Computed values

With r2SCAN+rVV10, we obtain for OsSbTe in P2_1/c, #14 a bulk modulus of 137 GPa.
Calculations on KPt2Se3 in P-3m1 with r2SCAN meta-GGA yield a bulk modulus of 29 GPa.
With r2SCAN+rVV10, we obtain for hafnium tritelluride (HfTe3) in P2_1/m, #11 a bulk modulus of 36 GPa. In experiments on HfTe3 (P21/m), the bulk modulus is 45.3 GPa (295 K, high-pressure synchrotron powder diffraction).
Calculations on RaPd2P4 in I4/mmm with r2SCAN meta-GGA yield a bulk modulus of 94 GPa.
Calculations on Al2YN3 in Cmc2_1, #36 with r2SCAN meta-GGA yield a bulk modulus of 176 GPa.
With r2SCAN+rVV10, we obtain for Al2ZnGeN4 in I-42m, #121 a bulk modulus of 203 GPa.
With r2SCAN meta-GGA, we obtain for Bi4SrO8 in P-1, #2 a bulk modulus of 37 GPa.
Calculations on strontium oxyorthosilicate (Sr3SiO5) in I4/mcm, #140 with r2SCAN meta-GGA yield a bulk modulus of 95 GPa.
With r2SCAN meta-GGA, we obtain for Cu2Cs3Br6 in I4/mmm, #139 a bulk modulus of 20 GPa.
With r2SCAN meta-GGA, we obtain for TcZrHf14O32 in P1, #1 a bulk modulus of 216 GPa.
With r2SCAN meta-GGA, we obtain for SnGa2Ta5 in Fmmm, #69 a bulk modulus of 190 GPa.
With r2SCAN+rVV10, we obtain for Bi3AsTe3 in R3m, #160 a bulk modulus of 38 GPa.
With r2SCAN meta-GGA, we obtain for Ga6Fe6Tb in Immm, #71 a bulk modulus of 127 GPa.
With r2SCAN+U, we obtain for Bi2CuFeO6 in P21/c a bulk modulus of 169 GPa.
Calculations on Mn3Si2Se6 in P-31c, #163 with r2SCAN+rVV10 yield a bulk modulus of 50 GPa.
With r2SCAN+rVV10, we obtain for petzite AuAg3Te2 a bulk modulus of 53 GPa. Experiment gives AuAg3Te2 (I4132) a bulk modulus of 52 GPa (cubic petzite, powder, high-pressure XRD).
With r2SCAN+rVV10, we obtain for TaRhP in Pnma a bulk modulus of 266 GPa.
With r2SCAN meta-GGA, we obtain for Co16Ti7SrGe8 in Fm-3m, #225 a bulk modulus of 178 GPa.
With r2SCAN meta-GGA, we obtain for BiRuO5 in P1 a bulk modulus of 22 GPa.
With r2SCAN meta-GGA, we obtain for GaSe2 in P-1, #2 a bulk modulus of 16 GPa.
Calculations on Hf4CaN6 in C2/m, #12 with r2SCAN meta-GGA yield a bulk modulus of 190 GPa.
Calculations on Pt2GeBi3 in P2_1, #4 with r2SCAN meta-GGA yield a bulk modulus of 98 GPa.
With r2SCAN meta-GGA, we obtain for FeCuYBaO5 in P4mm, #99 a bulk modulus of 125 GPa.
Calculations on ZnSrGe2 in Cmcm, #63 with r2SCAN meta-GGA yield a bulk modulus of 57 GPa.
Calculations on Ga4Ir4LaCa in P4/mmm, #123 with r2SCAN meta-GGA yield a bulk modulus of 123 GPa.
With r2SCAN meta-GGA, we obtain for CuSi2Sb3 in Cc, #9 a bulk modulus of 62 GPa.
With r2SCAN+rVV10, we obtain for NiRe3 in P6_3/mmc, #194 a bulk modulus of 367 GPa.
With r2SCAN+U, we obtain for η-trimanganese dinitride a bulk modulus of 130 GPa.
With r2SCAN+rVV10, we obtain for Nb6InBi in Pm-3 a bulk modulus of 168 GPa.
Calculations on HgLi2SiO4 in I-42m, #121 with r2SCAN+rVV10 yield a bulk modulus of 92 GPa.
Calculations on Al8Sb7N in F-43m, #216 with DFT (PBEsol) yield a bulk modulus of 56 GPa.
Calculations on PaSbO5 in Cmce, #64 with r2SCAN meta-GGA yield a bulk modulus of 126 GPa.